Calculated properties

wurtzite MgTe [P63mc], +2% isotropic strain within the (11-20) plane by HSE03 -> theoretical band-gap energy 2.85 eV [lab value: unstrained MgTe (β, wurtzite, P63mc): band gap = 3.49 eV (direct)]
LiAsF6 [R-3] by DFT-PBEsol (remark: without LO-TO splitting) -> highest-frequency Γ mode without LO–TO splitting 665 cm-1 [lab value: highest zone-centre phonon = 712 cm⁻¹ (powder, infrared absorption)]
ReMoSe4 [P-6m2] by PBE+D3(BJ) -> net magnetic moment μ 0.04 Bohr magnetons per atom
Nb2S3Te [P-3m1] by PBE+D3(BJ) -> atomic volume 20.3 Å³/atom
Ga2Al2P3As [Amm2], +5.4% shear strain between [001] and [010] by SevenNet-l3i5+D3(BJ) (machine-learned potential) -> ΔE vs. the undeformed cell 9.961 meV/atom, τ 2.855 GPa
In2Al3As5 [R3m], -1.5% biaxial strain in the (0001) plane by DFT-PBEsol -> hole effective mass (harmonic mean over directions) 0.143 m0, ΔE vs. the undeformed cell 4.986 meV/atom, mean in-plane stress σ∥ (positive = tensile) -2.156 GPa
Rh [Fm-3m] by DFT-PBEsol -> elastic tensor component C44 207.4 GPa, VRH Poisson's ratio 0.255, vL (polycrystal) 6.437 km/s, aggregate shear-wave velocity VS 3.694 km/s, ΘD (elastic) 511.4 K [lab value: C44 = 184 GPa (single crystal), Poisson's ratio = 0.27, longitudinal speed of sound = 6190 m/s, transverse speed of sound = 3470 m/s, Debye temperature = 480 K (low-temperature value)]
8H-SiC, -1.5% isotropic strain within the (10-10) plane by EDIP (force field) -> ΔE vs. the undeformed cell 7.298 meV/atom, mean in-plane stress σ∥ (positive = tensile) -7.633 GPa
HgPb2Sn [Cm], at 3 GPa by DFT-PBEsol -> atomic volume 26.1 Å³/atom
InGaN2 [Cm], -1.6% uniaxial strain along [100] by GFN1-xTB (tight binding) -> atomic volume 14.8 Å³/atom
GeSi5N8 [Pm], -1.5% isotropic strain within the (001) plane by DFT-PBEsol (remark: doubtful) -> electron band mass 0.78 m0
Te [C2/m] by DFT-r2SCAN -> a 7.637 Å, lattice parameter b 4.307 Å, c 5.963 Å, density 6.481 g/cm^3, mean nearest-neighbor separation 3.057 Å, β (conventional cell) 90.94 deg [lab value: Te (rhombic): density = 6.24 g/cm³ (293 K)]
calcite-type InBO3 by DFT-PBEsol (remark: doubtful: it includes the strain energy of another functional's geometry) -> formation energy from the elements -2.13 eV/atom
HfTa5C3Si3 [Cm] by DFT-PBEsol -> density 11.96 g/cm^3, mean nearest-neighbor separation 2.261 Å, a 19.79 Å, lattice parameter b 3.134 Å, c 5.535 Å, β (conventional cell) 103.2 deg
AgAlAs2P2 [C2] by MACE-MPA-0 (machine-learned potential) (remark: without LO-TO splitting) -> highest-frequency Γ mode without LO–TO splitting 299 cm-1
GaB2As2Sb [P3m1] by B3PW91 -> theoretical band-gap energy 1.37 eV
C, freestanding sheet, εyy = +4%, other strain components zero, y in-plane and ⊥ shortest lattice vector by GFN1-xTB (tight binding) -> ΔE vs. the undeformed cell 45.71 meV/atom, 2D uniaxial stress σ (positive in tension) 13.50 N/m
Mn2YSi2 [I4/mmm] by DFT-PBEsol -> formation energy from the elements -0.68 eV/atom
CdHg3Se2Te2 [Pm] by DFT-PBEsol -> a 7.739 Å, lattice parameter b 4.477 Å, c 7.741 Å, density 7.402 g/cm^3, mean nearest-neighbor separation 2.696 Å, β (conventional cell) 109.4 deg
Sr2SnTiO6 [Pmm2] by LAK (remark: doubtful) -> electron band mass 1.17 m0
L21 InCu2Y by PW91 -> N(E) within ~0.2 eV of EF 0.360 states/eV per atom, mean magnitude of the group velocity on the Fermi surface 6.768 10⁵ m/s
BiAlO3 [R-3] by optB88-vdW -> theoretical minimum direct band gap 3.165 eV
Ti2SSe3 [P3m1] by PBE+D3(BJ) -> N(E) within ~0.2 eV of EF 0.296 states/eV per atom
Sr3TeO6 [R-3] by DFT-PBEsol -> minimum optical phonon frequency ω_min at the Γ point (imaginary modes negative) 92.51 cm-1
Bi, freestanding sheet by vdW-DF-cx -> mean in-plane stiffness (2D Young's modulus) 23.32 N/m
cuprite (Cu2O), +1.5% isotropic strain within the (001) plane by PET-OMAD-S+D3(BJ) (machine-learned potential) -> atomic volume 12.2 Å³/atom [lab value: unstrained Cu2O (Pn-3m): volume = 12.96 Å³/atom (diffraction)]
NiWZr [Imma], AFM stacking of FM (001) layers by DFT-PBE -> N(E) within ~0.4 eV of EF 1.229 states/eV per atom, max. atomic spin moment ms 0.000 μ_B, ΔE relative to the ferromagnetic (FM) start 0.85 meV per Ni atom
L12 Al3Lu [Pm-3m] by MACE-MPA-0 (machine-learned potential) -> VRH shear modulus G 61.58 GPa, isotropic Young's modulus in the Voigt–Reuss–Hill (VRH) scheme 147.0 GPa, elastic tensor component C11 145.5 GPa, elastic tensor component C12 47.22 GPa, elastic tensor component C44 71.60 GPa, VRH Poisson's ratio 0.194
VNb3O8 [Cmmm] by DFT-HSE06 -> max. atomic spin moment ms 2.358 μ_B
Nb2Sn2Pb4O13 [Imm2] by revTPSS (remark: doubtful: it includes the strain energy of another functional's geometry) -> formation energy from the elements -1.84 eV/atom
GeSnSe2 [Pma2] by mBJ -> theoretical minimum direct band gap 0.679 eV
In3P2As [P3m1] by DFT-PBEsol -> atomic volume 26.3 Å³/atom